Simulation summary

Ti3WGe3Si5 in P2 | GGA-PBEsol (remark: doubtful: it includes the strain energy of another functional's geometry) | energy of formation -0.50 eV/atom
trigonal PtAgSn2 in P-3m1 | GGA-PBE | density of states within about 0.2 eV of the Fermi level 0.404 states/eV per atom | mean Fermi velocity 8.439 10⁵ m/s | shear modulus (Hill average) 22.83 GPa | Young's modulus (Hill average) 62.45 GPa | elastic constant C11 101.7 GPa | elastic constant C12 73.28 GPa
CsPbCl2I in Pmmm | PET-MAD-S 1.6 (machine-learned potential) | volume 41.2 Å³/atom
orthorhombic WMo3S8 in Imm2 | PET-OMat-S+D3(BJ) (machine-learned potential) | shear modulus (Hill average) 36.69 GPa | Young's modulus (Hill average) 91.25 GPa | Poisson's ratio (Hill average) 0.244
monoclinic Mg5In2 in C2/m, biaxially strained by +3% in the (100) plane | GGA-PBEsol | longest distance from Mg to its first shell of neighbours 3.894 Å | strain normal to the (100) plane -2.629 %
tetragonal zirconium germanate in I-4m2, biaxially strained by +1.5% in the (110) plane | LDA | lattice constant a 3.783 Å | lattice constant c 10.35 Å | density 5.109 g/cm³ | mean distance to the nearest neighbour 1.927 Å | shortest distance from Zr to its first shell of neighbours 2.016 Å | longest distance from Zr to its first shell of neighbours 2.182 Å
orthorhombic RuCoIrSi6 in Imm2 | r²SCAN | density of states within about 0.2 eV of the Fermi level 0.315 states/eV per atom
Li8GeO6 in P63cm, -0.5% uniaxial strain along [1-100] | HSE06@PBE | theoretical smallest direct gap 5.411 eV
NdS in Fm-3m, -2.4% uniaxial strain along [001] | GGA-PBEsol | net moment 1.87 μB/atom
MoSeTe, sheet, +1.5% uniaxial strain in its plane, at right angles to a shortest lattice vector, other dimensions held | rSCAN | energy relative to the unstrained cell 2.109 meV/atom | uniaxial stress, positive in tension 1.446 N/m
rhombohedral zinc tin nitride in R-3m | GGA-PBE | density 7.587 g/cm³ | mean distance to the nearest neighbour 2.249 Å | lattice constant a 3.205 Å | lattice constant c 15.65 Å | mean distance from the Sn site to its 6 nearest neighbours 2.233 Å
cubic Hf2Co21C6 in Fm-3m | GGA-PBE | energy of formation -0.04 eV/atom
hexagonal PbCdSe2 in P-6m2 | r2SCAN+rVV10 | volume 34.6 Å³/atom
monoclinic SnSi3O8 in P2/m, uniaxial strain ∥ [001]: +1.5% | PBEsol+D3(BJ) | mean electron mass 0.42 m_e
BaHgO2 in R-3m | SevenNet-l3i5 (machine-learned potential) | volume 25.2 Å³/atom; vs observed: BaHgO2 (P6322): volume = 20.59 Å³/atom (diffraction)
tetragonal SrPbSn2O6 in I-42m, uniaxial strain ∥ [001]: +1% | GGA-PBE | lattice constant a 5.738 Å | lattice constant c 8.463 Å | density 7.489 g/cm³ | mean distance to the nearest neighbour 2.198 Å | shortest distance from O to its first shell of neighbours 2.080 Å | longest distance from O to its first shell of neighbours 2.116 Å
tetragonal LuPd2Si2 in I4/mmm | GGA-PBEsol | energy of formation -0.94 eV/atom
rock salt tin antimonide in Fm-3m, uniaxial strain ∥ [111]: +2% | GGA-PBE | energy relative to the unstrained cell 1.056 meV/atom
cubic LiCuTi4S8 in F-43m, uniaxial strain ∥ [111]: -1% | WC (remark: doubtful) | density of states within about 0.4 eV of the Fermi level 0.484 states/eV per atom
tetragonal SrNi2As2 in I4/mmm, 1.5 GPa | GGA-PBEsol | density of states within about 0.2 eV of the Fermi level 0.573 states/eV per atom
orthorhombic PdNi in Pmmn, FM state | revPBE | density of states within about 0.4 eV of the Fermi level 1.465 states/eV per atom | spin polarisation near the Fermi level -67.45 % | largest spin moment on one atom 0.832 μB
α-lithium nitride, biaxially strained by +2% in the (0001) plane | GGA-PBE (remark: doubtful) | lowest optical phonon at the zone centre (negative if imaginary) 32.65 cm⁻¹ | mean electronic relative permittivity 5.904 | long-wavelength refractive index (mean over directions) 2.430; vs observed: unstrained Li3N (P6/mmm): refractive index = 2.12 (at 589 nm, only one index listed)
orthorhombic WMo3S2Te6 in Imm2 | rev-vdW-DF2 | mean electron mass 0.50 m_e
PdCo in C2/m | MACE-MPA-0 (machine-learned potential) | energy of formation 0.05 eV/atom